DFT results

1. β-tridymite SiO2, -1.2% biaxial strain in the (0001) plane: Vashishta (force field) V/N 16.8 Å3/atom; vs measured: unstrained SiO2 (P63/mmc): volume = 15.23 Å³/atom (diffraction)
2. FeCoO4, 2D sheet: DFT-PBE total magnetic moment per atom 0.50 μB per atom
3. WNb2C3 (space group P-3m1), at 2.5 GPa: DFT-r2SCAN density of electronic states g(E) within roughly 0.2 eV on either side of the Fermi level 0.394 states/eV per atom
4. Ga2SeS, sheet: DFT-PBEsol (remark: doubtful) IP 6.15 eV
5. GeSn6C (space group Pm): MACE-MPA-0 (machine-learned potential) shear modulus (VRH average) 13.63 GPa, Young's modulus (Voigt–Reuss–Hill average) 36.70 GPa
6. monoclinic Y2HfNbO7 (space group Cm, no. 8): DFT-PBE formation energy -3.16 eV/atom
7. orthorhombic HfTiO4 (space group Cmmm, no. 65): DFT-PBEsol (remark: doubtful) softest optical mode frequency at q = 0 (negative if unstable) -152.3 1/cm
8. tetragonal Y2ScAlO6 (space group I4/m, no. 87): MACE-MPA-0 (machine-learned potential) softest optical mode frequency at q = 0 (negative if unstable) -208.4 1/cm
9. hexagonal BN, +2% uniaxial strain along [11-20]: DFT (LDA) V/N 8.9 Å3/atom; vs measured: unstrained BN (P63/mmc): volume = 9.04 Å³/atom (diffraction)
10. monoclinic Na2LiCo3O6 (space group C2/m, no. 12), +1.5% biaxial strain in the (001) plane: DFT-PBE distance from O to its farthest first-shell neighbor 1.986 Å, (001) out-of-plane strain -1.290 %
11. NiSe (space group Fm-3m), at 3 GPa: SevenNet-0 (machine-learned potential) longitudinal wave speed cL in a polycrystal 4.457 km s⁻¹, speed of sound (shear waves, polycrystal) 1.951 km s⁻¹, elastic Debye temperature θD 265.6 K
12. monoclinic CsGeI3 (space group P21/m, no. 11): DFT-PBE V/N 49.4 Å3/atom; vs measured: CsGeI3 (R3m): volume = 42.79 Å³/atom (293 K, diffraction)
13. NaLi3H4 (space group Pmmm), -1.5% biaxial strain in the (100) plane: GW (G0W0@PBE) calculated bandgap 5.39 eV
14. trigonal Mn2PBr (space group P3m1, no. 156): DFT (LDA) total magnetic moment per atom 0.05 μB per atom
15. trigonal Sc2Ge2Te5 (space group P-3m1, no. 164), -1.2% biaxial strain in the (0001) plane: rev-vdW-DF2 calculated bandgap 0.53 eV
16. trigonal MgCu2ZnO4 (space group P3m1, no. 156): DFT-PBEsol density of electronic states g(E) within roughly 0.2 eV on either side of the Fermi level 0.715 states/eV per atom